Computed values

monoclinic SrTeO$_{3}$ (C2/m, #12) by HSE06 hybrid DFT → calculated band-gap energy 4.14 eV
marcasite FeS$_{2}$ (Pnnm, #58), temperature: 600, doping: 21 by r2SCAN's bands with HSE06's correction to the gap (with spin-orbit coupling) → calculated CBM − VBM energy difference with spin-orbit interaction (negative for overlap) 2.22 eV
rhombohedral lutetium scandium gold antimonide LuSc$_{5}$Au$_{6}$Sb$_{8}$ (R3m, #160) by r2SCAN+rVV10 → ΔE$_{f}$ -0.65 eV/atom
Na3SrTa4O12 (Im-3) by r2SCAN, from the Fermi surface → mean intraband plasma frequency 2.92 eV
orthorhombic PtIr$_{2}$TeSe$_{5}$ (Pnma, #62) by r2SCAN meta-GGA → K$_{0}$ 70 GPa
orthorhombic strontium samarium iron oxide SrSmFeO$_{4}$ (Aem2, #39), (010) facet by r2SCAN+U → surface energy 1.10 J m⁻²
tetragonal Y$_{4}$Sb$_{3}$Te$_{5}$ (P$\bar{4}$2m, #111) by r2SCAN+rVV10 → K$_{0}$ 67 GPa
LiTaCo2 (Fm-3m) by r2SCAN meta-GGA → maximum local moment m$_{max}$ 1.17 Bohr magnetons, spontaneous magnetization 0.00 T, magnitude of the spin polarisation of the Fermi-level density of states 0.00 %, energy of the lowest non-ferromagnetic order relative to the ferromagnetic state -70 meV per magnetic atom
orthorhombic ordered InSb$_{0.75}$P$_{0.25}$ (Pmm2, #25) by r2SCAN+rVV10 → average volume per atom 32.1 Å^3/atom
rhombohedral palladium hydride Pd$_{3}$H$_{2}$ (R$\bar{3}$c, #167) by r2SCAN meta-GGA → average volume per atom 10.1 Å^3/atom
triclinic ordered Cs$_{2}$ZnSn$_{0.5}$Ge$_{0.5}$Te$_{4}$ (P$\bar{1}$, #2) by HSE06 hybrid DFT → calculated minimum vertical gap between the valence and conduction bands 1.23 eV, calculated band gap including spin-orbit coupling 1.09 eV
MnTiO3 (Pnma) by r2SCAN+U → K$_{0}$ 205 GPa [experiment: bulk modulus = 227 GPa (perovskite (GdFeO3 type), MnTiO3 III, 298 K, compressibility)]
Li3Hf5Co3Ni2Ge5 (C2) by r2SCAN+rVV10 → calculated density 10.17 g/cm^3, energy above the convex hull of competing phases 31 meV/atom, cohesive energy (E$_{coh}$) 5.22 eV/atom
Sr2AuTe (Cmcm, #63) by r2SCAN+rVV10 → net magnetic moment μ 0.00 μB per atom
ZnB2Se4 (I-4) by G0W0 with spin-orbit coupling → calculated band-gap energy 3.47 eV
cubic cesium bismuth telluride Cs$_{3}$BiTe$_{3}$ (P2$_{1}$3, #198) by r2SCAN+rVV10 → G 5 GPa, elastic modulus 12 GPa
rhombohedral rhodium iridium selenide RhIrSe$_{3}$ (R3c, #161), wavelength: 980, thickness: 1500, diameter: 20, bias: 2, gap: HSE06, bands: hse06 by a photodiode's simulation (drift-diffusion, with HSE06's gap and carriers and r2SCAN+rVV10's spectrum) → PD bandwidth 18.99 GHz, quantum efficiency at a wavelength of 980 nm 100 %, product of 3 dB bandwidth and QE 18.99 GHz, saturation current density J$_{sat}$ 1944.8 A/cm²
cubic lutetium carbide Lu$_{4}$C$_{3}$ (I$\bar{4}$3d, #220), carriers: electrons by HSE06 with spin-orbit coupling where it matters, over all directions → conduction-band effective mass 0.30 m₀
tetragonal iron aluminum silicide Fe$_{3}$Al$_{2}$Si$_{3}$ (P$\bar{4}$n2, #118) by r2SCAN meta-GGA → average volume per atom 12.2 Å^3/atom [experiment: Fe3Al2Si3 (P-1): volume = 12.54 Å³/atom (293 K, diffraction)]
La3InPo6 (Cmc21), temperature: 900, bands: hse06, carriers: holes, doping: 19 by AMSET without the carriers' screening of phonons (r2SCAN's bands fitted to HSE06's, with spin-orbit coupling) → Seebeck coefficient calculated with AMSET at 900 K and a hole concentration of 10¹⁹ cm⁻³ 331 μV K⁻¹, maximum p-type power factor at 900 K from AMSET 7.2 μW/(cm K²), peak thermoelectric power factor (PF) for holes along the most favorable axis calculated with AMSET at 900 K 10.8 μW/(cm K²), best-to-worst-axis S²σ ratio at 900 K from AMSET, at the hole concentration that maximises the best-axis S²σ 2.1, maximum p-type thermoelectric figure of merit at 900 K (assumed κ$_{L}$) 0.51
trigonal ordered HgW$_{1.5}$Mo$_{0.5}$Se$_{3}$S (P$\bar{3}$m1, #164) by r2SCAN+rVV10 → ΔE$_{f}$ -0.61 eV/atom
hexagonal niobium telluride NbTe$_{2}$ (P6$_{3}$/mmc, #194) by r2SCAN+D4 → G 18 GPa, elastic modulus 45 GPa
tetragonal ordered Mg$_{0.2}$Cd$_{0.8}$Cu (P4/mmm, #123), (105) facet by r2SCAN meta-GGA → surface energy 1.03 J m⁻²
BaCdTe2 (P3m1) by a fit to the RPA's screening (on r2SCAN's bands) → screening parameter 1.12 Å⁻¹
monoclinic bismuth oxide BiO$_{2}$ (C2/c, #15) by derived from AMSET without the carriers' screening of phonons (r2SCAN's bands fitted to HSE06's, with spin-orbit coupling), and from the phonons' Boltzmann equation (r2SCAN) → figure of merit zT at 900 K and optimal electron doping, with κ$_{l}$ scaled from its 300 K value 0.22
tetragonal calcium palladium arsenide CaPd$_{2}$As$_{2}$ (I4/mmm, #139) by r2SCAN meta-GGA → ΔE$_{f}$ -0.81 eV/atom
hexagonal scandium hafnium nitride ScHfN$_{2}$ (P6$_{3}$/mmc, #194) by r2SCAN meta-GGA → calculated density 9.11 g/cm^3, energy above the convex hull of competing phases 20 meV/atom, cohesive energy (E$_{coh}$) 7.11 eV/atom, DOS at E$_{F}$ 0.17 per eV per atom
orthorhombic Zn$_{5}$Ga$_{12}$O$_{2}$N$_{14}$ (Imm2, #44), temperature: 300, grain: 100 by r2SCAN meta-GGA → c-axis phonon thermal conductivity κ$_{ph}$ at T = 300 K (Boltzmann transport equation, r²SCAN meta-GGA) 47.99 W/(m·K)
GaAlS2 (R3m) by a fit to the RPA's screening (on r2SCAN's bands) → screening parameter 1.23 Å⁻¹
orthorhombic BaSrSn intermetallic (Pnma, #62) by HSE06 hybrid DFT → calculated minimum vertical gap between the valence and conduction bands 0.46 eV, calculated band gap including spin-orbit coupling 0.44 eV
CuAuGa2Te4 (Pc), temperature: 900, bands: hse06, carriers: holes, doping: 19 by perturbation theory (r2SCAN) → high-frequency dielectric constant used as input to AMSET 12.2
trigonal ZnInNS (P3m1, #156) by HSE06 with spin-orbit coupling where it matters, over all directions → conduction-band effective mass 0.13 m₀